DFT results

crystal	symmetry	case	theory	remark	result	experiment
BaSrHf2O6	I-42m	-	DFT-r2SCAN	doubtful: it includes the strain energy of another functional's geometry	energy of formation -3.72 eV/atom	-
BiNb2SbS4	P-3m1	-	DFT-PBEsol	-	calculated band gap 0.00 eV	-
GaB3N2As2	Pmm2	-	rVV10	-	lattice constant a 3.177 Å; lattice constant b 6.692 Å; lattice constant c 5.529 Å; density 3.955 g/cm³; mean distance to the nearest neighbour 1.644 Å	-
VFeP2S6	C2	(001) biaxial strain, ε = -1%	rVV10	-	lattice constant a 5.789 Å; lattice constant b 10.36 Å; lattice constant c 6.673 Å; density 3.122 g/cm³; mean distance to the nearest neighbour 2.134 Å; shortest distance from S to its first shell of neighbours 2.042 Å	-
CaPdBr6	R-3	-	PET-MAD-S 1.6 (machine-learned potential)	-	shear modulus (Hill average) 12.32 GPa; Young's modulus (Hill average) 32.14 GPa; elastic constant C11 42.61 GPa; elastic constant C12 15.10 GPa; elastic constant C13 21.39 GPa; elastic constant C33 47.83 GPa	-
inverse perovskite Ba3PbO	Pm-3m	-	SevenNet-l3i5 (machine-learned potential)	-	volume 34.3 Å³/atom	volume 32.54 Å³/atom (diffraction)
InGaAl2P4	R3m	(10-10) biaxial strain, ε = -0.75%	PBE+D3	-	energy relative to the unstrained cell 1.187 meV/atom; mean in-plane stress, positive in tension -1.169 GPa	-
NiAs-type manganese selenide	-	-	PET-OMat-S (machine-learned potential)	without LO-TO splitting	top optical phonon 185 cm-1	-
SnGeSi4N8	Pm	(001) biaxial strain, ε = +2.4%	PET-OMAD-S (machine-learned potential)	-	volume 12.0 Å³/atom	-
Hg5ZnP2BiAs	Amm2	-	DFT-PBE	-	volume 27.2 Å³/atom	-
Zn3SSeTe	Cm	-1.6% uniaxial strain along [010]	DFT-PBE	-	energy relative to the unstrained cell 1.643 meV/atom; uniaxial stress, positive in tension -1.230 GPa	-
CdZnSSe	Pmm2	-	DFT-PBE	-	volume 24.7 Å³/atom	-
MoSSe	-	sheet, -3% biaxial strain in its plane	Stillinger-Weber (force field)	-	energy relative to the unstrained cell 23.90 meV/atom; mean in-plane stress, positive in tension -4.578 N/m	-
C14 YMg2	-	-	AM05	doubtful: it includes the strain energy of another functional's geometry	energy of formation -0.08 eV/atom	formation enthalpy -36.01 kJ/mol (calorimetry)
ordered Sn0.5Ge0.5O2	Cmmm	(001) biaxial strain, ε = +1%	DFT-PBEsol	-	lattice constant a 6.515 Å; lattice constant b 6.628 Å; lattice constant c 3.039 Å; density 6.461 g/cm³; mean distance to the nearest neighbour 1.938 Å; shortest distance from O to its first shell of neighbours 1.903 Å	-
Sn2Ge2SSe7	Cm	uniaxial [001] strain of +3%	PBE+D3(BJ)	-	energy relative to the unstrained cell 6.210 meV/atom; uniaxial stress, positive in tension 2.760 GPa	-
TiMoCo6	P-6m2	+1.2% biaxial strain in the (0001) plane	DFT-PBEsol	-	volume 11.2 Å³/atom	-
Ga3AlB2N6	Cm	-	DFT-r2SCAN	-	mean electron mass 0.37 m_e	-
Bi	Im-3m	-	PET-MAD-S 1.6 (machine-learned potential)	-	bulk modulus 56 GPa	Bi (R-3m): bulk modulus 32 GPa (298 K)
silica (SiO2)	P6_222	-	AM05	-	calculated band gap 5.64 eV	SiO2 (amorphous, fused silica): band gap 9.0 eV (298 K)
Mn6In2CN	P4/mmm	(001) biaxial strain, ε = -1.5%	DFT-PBEsol	-	volume 11.1 Å³/atom	-
aluminum nitride (AlN)	F-43m	uniaxial [111] strain of -0.75%	DFT-PBE	-	lowest optical phonon at the zone centre (negative if imaginary) 645.9 cm⁻¹; mean electronic relative permittivity 4.574; long-wavelength refractive index (mean over directions) 2.139; birefringence (extraordinary less ordinary index) -0.005	unstrained AlN (wurtzite, P63mc): refractive index 2.1 (at 555 nm, 300 K); unstrained AlN (zinc blende, F-43m): electronic permittivity 4.2
La2RuScO6	I4/m	on the lattice of La2RuAlO6	DFT-PBEsol	-	net moment 0.10 μB/atom	-
ordered NaBr0.75Cl0.25	Pm-3m	-	rev-vdW-DF2	-	hole mass (harmonic mean over directions) 1.034 m_e	-